According to r2SCAN, a neutral Vac_O center in paramontroseite VO2 (in the oxygen-rich limit) has an energy of formation of 2.75 eV.
At the r2SCAN level, ScTi2PtN (space group Cmcm) shows a formation energy per atom of -1.29 eV per atom.
Experimentally, O2 Sr1 (I4/mmm) has a volume of 13.76 Å³/atom (diffraction). At the r2SCAN level, O2 Sr1 (space group #71) shows a V/N of 15.2 Å³ per atom.
According to r2SCAN, half-Heusler HfCoBi (space group F-43m) has a ρ_calc of 12.74 g/cm³, an energy relative to competing phases of -47 meV per atom and a cohesive energy (E_coh) of 4.78 eV per atom.
At the r2SCAN+U level, CrUO4 (space group Pbcn) shows an incompressibility of 194 GPa.
At the HSE06 level, La7InNb24O72 (space group Cm) shows a calculated electronic band gap of 3.41 eV.
At the HSE06 level, C4H10N2S (space group #14) shows a calculated electronic band gap of 4.57 eV.
At the r2SCAN level, Al7 La2 Mg1 (space group #115) shows a formation energy E_f of the most favorable swap defect between two different elements of 0.09 eV.
When KBiS2 (R-3m) is measured, the optical gap is 1.55 eV (at room temperature, by diffuse reflectance, on a powder). At the DD-RSH-CAM with spin-orbit coupling level, β-KBiS2 shows a calculated electronic band gap of 1.83 eV.
At the r2SCAN level, Ga3O3N (space group Ima2) shows an incompressibility of 211 GPa.
According to r2SCAN, the (60-1) surface of Cu2ZrTe3 (space group C2/m) has a γ_surf of 0.25 J/m².
According to r2SCAN, CsBSe3 (space group P21/c) has a total magnetic moment per atom of 0.00 μ_B/atom.
At the r2SCAN level, a (1 0 -1)-oriented Cu1 Nb1 Te2 surface (space group #11) shows an E_ads(H) from r2SCAN of 0.00 eV, an energy of adsorption of NH2 (r²SCAN meta-GGA) of 0.25 eV and an atomic hydrogen adsorption energy minus NH2 adsorption energy from the r²SCAN meta-GGA of -0.25 eV.
At the r2SCAN level, Ir5 Mg1 Sc6 (space group #71) shows an incompressibility of 151 GPa.
At the r2SCAN level, a (01-11)-oriented Au1 Dy2 Zn16 surface (space group #160) shows a γ_surf of 1.25 J/m².
At the r2SCAN level, Ag2Te2O7 (space group Imma) shows a ρ_calc of 6.84 g/cm³, an energy relative to competing phases of -1 meV per atom, a cohesive energy (E_coh) of 3.51 eV per atom and a density of states at the Fermi level of 0.09 per eV per atom.
According to r2SCAN, SrPbO2 (space group C2/c) has a V/N of 17.8 Å³ per atom.
In the lab, Ca3Al2N4 (monoclinic, first polymorph) shows a density of 3.097 g/cm³ (single crystal, calculated from X-ray cell). At the r2SCAN level, β-Ca3Al2N4 shows a ρ_calc of 3.21 g/cm³, an energy relative to competing phases of -10 meV per atom and a cohesive energy (E_coh) of 4.96 eV per atom.
At the r2SCAN+U level, Mg2 Mn1 Nb2 O8 (space group #15) shows a V/N of 11.4 Å³ per atom.
Measurements on Pt1 Te2 (P-3m1) find a volume of 24.43 Å³/atom (diffraction). According to r2SCAN+D4, Pt1 Te2 (space group #166) (NSP calculation) has a V/N of 27.3 Å³ per atom.
At the r2SCAN level, Sm2GaGe (space group P21/m) (remark: 4f moments left out; the magnetic order is undecided) shows a maximum atomic magnetic moment μ_max of 0.13 μB, a saturation magnetisation μ_0M_s of 0.09 T and an absolute spin polarisation at the Fermi level of 1 %.
At the r2SCAN+rVV10 level, Te2 Y1 (space group #129) shows an elongation ratio of the Wulff shape of 1.15, a Wulff shape flatness of 1, a mean surface energy of the equilibrium morphology of 0.474 J/m², a formation energy ΔE_f for a 5 nm crystallite of -1.264 eV per atom and an equilibrium crystal shape (ECS) sphericity Ψ of 0.91.
As measured, SnO2 (P42/mnm) has an ionisation energy of 8.6 eV. According to r2SCAN+U, a (1 1 0)-oriented rutile SnO2 surface has an ionization energy of 7.68 eV.
At the r2SCAN+rVV10 level, the (0001) surface of DyHI2 (space group P63/mmc) (remark: 4f levels left out) shows an ionization energy of 6.19 eV.